crystal & symmetry & system & method & remark & result & experiment \\
\hline
WHfSiGe3 & C2 & - & optB86b-vdW & - & electronic DOS in a window of about ±0.2 eV centered on the Fermi energy 0.251 states/eV per atom & - \\
ScCaRaPO₆ & F4̄3m & - & HSE06 hybrid DFT & - & formation enthalpy -2.8 eV atom⁻¹ & - \\
Ru2IrO6 & P-3m1 & -1.6% biaxial strain in the (0001) plane & r2SCAN meta-GGA & - & volume per atom 9 Å3/atom & - \\
ZnBa₃Se₄ & R3̄c & +0.8% [0001] uniaxial strain & GW (G₀W₀@HSE06) & - & threshold energy for strong absorption (10 per micrometer) 3.888 eV; R(589 nm) 15.30 %; refractive index at a wavelength of 589 nm 2.285; extinction coefficient at 589 nm 0.000; refractive index at a wavelength of 193 nm 2.797; extinction coefficient at 193 nm 1.520 & - \\
Zn₂PdMgTi₈ & I4/mmm & - & r2SCAN meta-GGA & - & calculated density 5.387 g cm⁻³; average distance from each atom to its closest neighbor 2.788 Å; a-axis length 4.176 Å; lattice parameter c 22.79 Å; average Mg-site bond length (12 nearest neighbors) 2.933 Å & - \\
V2PdSi2 & P4/mbm & -1.5% biaxial strain in the (001) plane & MGGAC & - & electronic DOS in a window of about ±0.2 eV centered on the Fermi energy 0.840 states/eV per atom & - \\
CoSn₂ (cobalt distannide) & I4/mcm & -0.8% equibiaxial strain in (100) & vdW-DF2 & - & volume per atom 21 Å3/atom & unstrained CoSn2 (I4/mcm): volume 18.42 Å³/atom (diffraction) \\
ZnMo₃ & Pm3̄n & - & DFT (PBEsol) & - & Poisson's ratio (Hill) 0.300; longitudinal acoustic velocity (polycrystalline average) 6.289 km/s; aggregate shear-wave velocity V_S 3.358 km/s; Debye temperature from elastic wave velocities 455.9 K & - \\
Al₅PAs₃Sb & Imm2 & ordered Imm2 structure with 20% unlike-atom pairs & HSE06 hybrid DFT & - & volume per atom 24 Å3/atom & - \\
Sn2GePb & P-6m2 & -0.8% biaxial strain in the (10-10) plane & SevenNet-0 (machine-learned potential) & - & E(ε) − E(0) 0.425 meV/atom; mean in-plane normal stress in the tension-positive convention -0.242 GPa & - \\
C₈H₈O₂Te₂ & P1̄ & +0.5% equibiaxial strain in (001) & HSE06+D3 & - & first-shell Te bond distance (max.) 2.123 Å & - \\
Mg2GeSe4 & Fd-3m & +1.5% biaxial strain in the (001) plane & LC-ωPBE & - & calculated minimum direct band gap 5.055 eV; E(ε) − E(0) 3.023 meV/atom & unstrained Mg2GeSe4 (orthorhombic, Pnma): band gap 2.02 eV (single crystal) \\
C₄H₈N₂S₂ & C2/c & at 2 gigapascals & HISS & - & calculated E_gap 5.4 eV & - \\
CuIr₃Zr₂Si₄ & P4̄m2 & +3% biaxial (001) strain at constant perpendicular cell length & DFT (PBEsol) & - & electronic DOS in a window of about ±0.2 eV centered on the Fermi energy 0.480 states/eV per atom; E(ε) − E(0) 32.08 meV/atom; mean in-plane normal stress in the tension-positive convention 10.42 GPa & - \\
C₆H₁₆ClN & P31c & - & HSE06+D3(BJ) & - & calculated E_gap 7.1 eV & - \\
Al₇Ag & Fm3̄m & - & revTPSS & - & electronic DOS in a window of about ±0.2 eV centered on the Fermi energy 0.301 states/eV per atom & - \\
Ga3PAs2 & C2/m & C2/m order with 50% unlike pairs & DFT (PBEsol) & - & calculated density 6.030 g cm⁻³; average distance from each atom to its closest neighbor 2.564 Å; a-axis length 6.374 Å; b lattice parameter 11.03 Å; lattice parameter c 6.465 Å; lattice parameter β (conventional cell) 109.0 deg & - \\
AlGaFe & P4₂/mmc & - & SevenNet-l3i5 (machine-learned potential) & not the ground state & lowest zone-center optical phonon frequency (negative if imaginary) 88.11 1/cm & - \\
Cu₄Au₅Pd & Cmmm & - & DFT (PBEsol) & - & bulk modulus B 175 GPa & - \\
CuAu-I ordered GaInAs₂ & P4̄m2 & - & HSE03 & - & calculated E_gap 0.5 eV & Ga0.5In0.5As (alloy, F-43m): band gap 0.72 eV (polycrystal, 300 K, direct, n = 5e16 to 2.5e18 cm-3, photoconductivity) \\
C₁₄H₂₄Si₂ & C2/m & at 2 gigapascals & r2SCAN+rVV10 & doubtful & reciprocal of the direction-averaged inverse hole effective mass 2.097 m0 & - \\
MoZrSe₂Te₂ & P2/m & - & rVV10 & - & lowest zone-center optical phonon frequency (negative if imaginary) 68.30 1/cm & - \\
Hg₂Mg₃S₃Te₂ & I4̄m2 & - & MS2 & doubtful: it includes the strain energy of another functional's geometry & formation enthalpy -0.8 eV atom⁻¹ & - \\
HgInPd₁₀Se₂ & I4/mmm & -1% equibiaxial strain in (001) & DFT (PBEsol) & - & calculated E_gap 0.0 eV & - \\
orthorhombic tin(II) selenide & Pnma & +1.5% uniaxial deformation along [001], cell otherwise fixed & rev-vdW-DF2 & - & reciprocal of the direction-averaged inverse hole effective mass 0.280 m0; E(ε) − E(0) 0.648 meV/atom; σ (uniaxial, tension positive) 0.558 GPa & unstrained SnSe (orthorhombic Pnma (layered, black-phosphorus-like)): hole mass 0.2 m_e (Shubnikov-de Haas oscillations) \\
Ni₆Pd & R3̄m & - & MACE-MPA-0 (machine-learned potential) & - & lowest zone-center optical phonon frequency (negative if imaginary) 60.97 1/cm & - \\
CuSc₂Hf & P4/mmm & - & DFT (PBEsol) & - & volume per atom 19 Å3/atom & - \\
Ca3SrTa2O9 & P-3m1 & - & SevenNet-l3i5 (machine-learned potential) & - & volume per atom 15 Å3/atom & - \\
CeAs₅ & P2₁/m & at 4.5 gigapascals & DFT (PBEsol) & - & volume per atom 20 Å3/atom & - \\
Hf₂Ca₃S₇ & I4/mmm & - & PET-OMat-S (machine-learned potential) & without LO-TO splitting & top zone-centre optical mode 404 1/cm & - \\
Cu₅Pt & C2/m & - & DFT (PBEsol) & - & formation enthalpy -0.1 eV atom⁻¹ & - \\
MnAg₂TeO₆ & R3 & - & r2SCAN meta-GGA & - & electron effective mass 0.49 m0 & - \\